* Cs₂SBrF₆ (No. 225): optB88-vdW volume per atom 20.8 Å³ per atom
* Y₃AlO₆ (No. 8): PET-OMAD-S (machine-learned potential) volume per atom 13.9 Å³ per atom
* Ga₂AsSb (No. 156): PET-OMAD-S (machine-learned potential) volume per atom 25.6 Å³ per atom
* CuPbBi2 (P4/mmm): LDA volume per atom 24.9 Å³ per atom
* BiGaS₃ (No. 11): GGA-PBEsol volume per atom 25.7 Å³ per atom
* Ge₈Si₇C (No. 8): MACE-MPA-0 (machine-learned potential) volume per atom 20.3 Å³ per atom
* Mg₂NiCd₂Zn (No. 22): GGA-PBEsol volume per atom 17.5 Å³ per atom
* B1 InSb, (001)-plane biaxial strain: +1%: r²SCAN volume per atom 28.6 Å³ per atom [measured: unstrained InSb (F-43m): volume 33.98 Å³/atom (diffraction)]
* InGa₂AlO₆ (No. 8), (100)-plane biaxial strain: +0.5%: SevenNet-l3i5 (machine-learned potential) volume per atom 11.6 Å³ per atom
* NbSb₂ (No. 12), (010)-plane biaxial strain: +1.6%: GGA-PBEsol volume per atom 22.6 Å³ per atom [measured: unstrained NbSb2 (C2/m): volume 22.25 Å³/atom (130 K, diffraction)]
* FeSeS (No. 31), (100)-plane biaxial strain: -1.2%: PET-OMAD-S (machine-learned potential) volume per atom 14.2 Å³ per atom
* Ag4GeSiSb4 (Amm2): PET-OMAD-S (machine-learned potential) volume per atom 23.1 Å³ per atom
* SrZn₂N₂ (No. 164): GGA-PBEsol volume per atom 13.2 Å³ per atom
* B₆N₅P (No. 146): GFN1-xTB (tight binding) volume per atom 6.9 Å³ per atom
* Ga₄P₂AsSb (No. 160): GGA-PBE volume per atom 23.8 Å³ per atom
* Cu2ZnGeTe4 (I-42m), +3% uniaxial strain along [001]: PET-OMat-S (machine-learned potential) volume per atom 28.3 Å³ per atom
* InGaBiI (No. 186): PET-OMAD-S (machine-learned potential) volume per atom 35.3 Å³ per atom
* CuAl₃ (No. 123): r2SCAN+D4 volume per atom 14.4 Å³ per atom
* SnSi₃O₈ (No. 12): GGA-PBEsol volume per atom 8.8 Å³ per atom
* InAl₃O₆ (No. 155), (0001)-plane biaxial strain: -2%: GGA-PBEsol volume per atom 9.3 Å³ per atom
* HfSn3S7Se (P3m1): PBE+D3(BJ) volume per atom 22.7 Å³ per atom
* WMo5N6 (C2/m): GGA-PBEsol volume per atom 9.8 Å³ per atom
* GeBi₂Se₂Te₂ (No. 119): GGA-PBEsol volume per atom 29.1 Å³ per atom
* CdHgTe₂ (No. 156): GGA-PBEsol volume per atom 34.5 Å³ per atom
* VZnAs (C2): GGA-PBEsol volume per atom 14.1 Å³ per atom
* TaPtTe₄ (No. 10): PBE+D3(BJ) volume per atom 26.0 Å³ per atom
* Zr₅Al₂C₃ (No. 166), -1.5% uniaxial deformation along [112̄0]: r²SCAN volume per atom 16.4 Å³ per atom
* zinc-blende GaP (F-43m): GFN1-xTB (tight binding) volume per atom 22.5 Å³ per atom [measured: volume 20.24 Å³/atom (diffraction)]
* Mg3ZnO4 (Pm-3m), +0.5% uniaxial strain along [110]: PBE+D3 volume per atom 9.8 Å³ per atom
* CSi₄ (No. 5): PET-OMat-S (machine-learned potential) volume per atom 15.6 Å³ per atom
* Sb2GaPAs2 (Immm), at 2 GPa: GGA-PBE volume per atom 22.2 Å³ per atom
* W3MoO12 (P4mm): GGA-PBEsol volume per atom 13.9 Å³ per atom